Task: estimate the GW (G0W0@r²SCAN) result for PdP2 (C2/c, monoclinic).
Answer: calculated Eg^dir 0.984 eV

Task: estimate the DFT (r2SCAN) result for O3-NaCoO2 (R-3m, rhombohedral).
Answer: volume 9.3 Å³ per atom

Experiment gives unstrained TiAs (P63/mmc) a band gap of 0 eV (metallic, no gap).
Q: What does hybrid DFT (HSE06) give for TiAs (P-6m2) (-3% biaxial strain in the (0001) plane)?
A: The calculated energy gap is 0.00 eV.

In experiments on Na (Im-3m), a = 4.29 Å (bcc, 298 K) and the density is 0.968 g/cm³ (bcc, 293 K).
Q: What does DFT (r2SCAN) give for Na (Im-3m)?
A: The a is 4.225 Å, the density is 1.012 g/cm^3, the average nearest-neighbor distance is 3.659 Å, the shortest Na nearest-neighbour distance is 3.659 Å and the largest Na–ligand distance in the first coordination shell is 3.659 Å.

Task: estimate the PET-OMat-S (machine-learned potential) result for Ga5N2P2Sb (R3m, rhombohedral).
Answer: elastic stiffness constant C44 32.84 GPa, Poisson's ratio (Voigt–Reuss–Hill average) 0.295, polycrystalline longitudinal elastic wave velocity vl 4.930 km s⁻¹, aggregate shear-wave velocity VS 2.660 km s⁻¹ and Debye characteristic temperature from elastic data 334.0 K

Q: What does DFT (r2SCAN) give for MgCdSSe (P3m1, trigonal) (under biaxial strain of -1.5% in the (0001) plane)?
A: The lowest zone-center optical phonon frequency (negative if imaginary) is 56.10 1/cm, the Tr(κL)/3 at 300 K is 9.357 W/(m K), the lattice thermal conductivity perpendicular to the c axis at 300 K is 10.37 W/(m K), the κph ∥ c at 300 K is 7.327 W/(m K) and the Tr(κL)/3 at 300 K with zero isotopic mass variance is 9.697 W/(m K).

Task: estimate the vdW-DF-cx result for TaWSe2Te2 (P-6m2, hexagonal).
Answer: DOS within ~0.2 eV of EF 0.746 states/eV per atom

Q: What does r²SCANh+SOC give for Pb3CdS2Se2 (R3m, rhombohedral)?
A: The volume is 26.4 Å³ per atom.

Task: estimate the DFT (PBEsol) result for TiAlH6 (R-3, rhombohedral) (using the CrAlH6 cell parameters) (remark: without LO-TO splitting).
Answer: highest phonon wavenumber at q = 0 (without LO–TO splitting) 1796 1/cm

Q: What does DFT (r2SCAN) give for HfW5Ga2 (P-4m2)?
A: The lowest zone-center optical phonon frequency (negative if imaginary) is 72.94 1/cm.

Task: estimate the DFT (r2SCAN) result for InGa2Zn (P4/mmm).
Answer: DOS within ~0.2 eV of EF 0.381 states/eV per atom

Q: What does DFT (PBEsol) give for BaSrCaFeO5 (Imm2, orthorhombic) (at 2 gigapascals)?
A: The DOS within ~0.2 eV of EF is 0.403 states/eV per atom, the spin polarisation in the vicinity of the Fermi level is -88.56 % and the highest spin magnetic moment among all atomic sites is 2.234 Bohr magnetons.

Task: estimate the PET-OMat-S (machine-learned potential) result for CrAg5 (Cmmm) (remark: without LO-TO splitting).
Answer: highest phonon wavenumber at q = 0 (without LO–TO splitting) 177 1/cm

Task: estimate the MS0 result for Au2Al2STeSe2 (C2).
Answer: direction-averaged hole mass mh (harmonic mean) 0.650 m₀

Q: What does DFT (r2SCAN) give for Au2PSe4 (I-42m, tetragonal)?
A: The density is 6.912 g/cm^3, the average nearest-neighbor distance is 2.334 Å, the a is 5.757 Å, the length of lattice vector c is 10.74 Å and the mean distance between the gold site and the 4 closest atoms is 2.572 Å.

Task: estimate the hybrid DFT (HSE06) result for Ga2AlAsSe2S (Cm, monoclinic).
Answer: density 4.212 g/cm^3, average nearest-neighbor distance 2.333 Å, a 12.97 Å, lattice constant b 3.885 Å, length of lattice vector c 6.820 Å and β (conventional cell) 98.26 degrees

Q: What does SG4 give for Hf3NbC2N2 (P-6m2, hexagonal) (using the Hf3ZrC2N2 cell parameters)?
A: The DOS within ~0.2 eV of EF is 0.241 states/eV per atom.

Task: estimate the WC result for Sr2Au3Sn (R-3m, rhombohedral) (remark: doubtful: it includes the strain energy of another functional's geometry).
Answer: ΔEf -0.65 eV per atom

Task: estimate the DFT (LDA) result for ScAlF6 (Fm-3m, cubic).
Answer: ΔEf -3.99 eV per atom

When Ti3Pt (Pm-3n) at ambient pressure is measured, the volume is 15.91 Å³/atom (diffraction).
Task: estimate the hybrid DFT (HSE06) result for A15 Ti3Pt (at 3 gigapascals).
Answer: volume 15.5 Å³ per atom

Task: estimate the hybrid DFT (HSE06) result for HgSiAsH (P3m1, trigonal).
Answer: calculated energy gap 1.89 eV

Q: What does optB88-vdW give for Au2InGaS4 (I-4, tetragonal) (remark: doubtful: it includes the strain energy of another functional's geometry)?
A: The ΔEf is -0.41 eV per atom.

Q: What does hybrid DFT (HSE06) give for BaNi2Si2O7 (I4/mmm, tetragonal) (remark: not the ground state)?
A: The lowest zone-center optical phonon frequency (negative if imaginary) is -320.7 1/cm.

Task: estimate the DFT (PBEsol) result for Al3GaC2O2 (Fmm2) (+1.6% uniaxial strain along [010], other dimensions held) (remark: without LO-TO splitting).
Answer: highest phonon wavenumber at q = 0 (without LO–TO splitting) 797 1/cm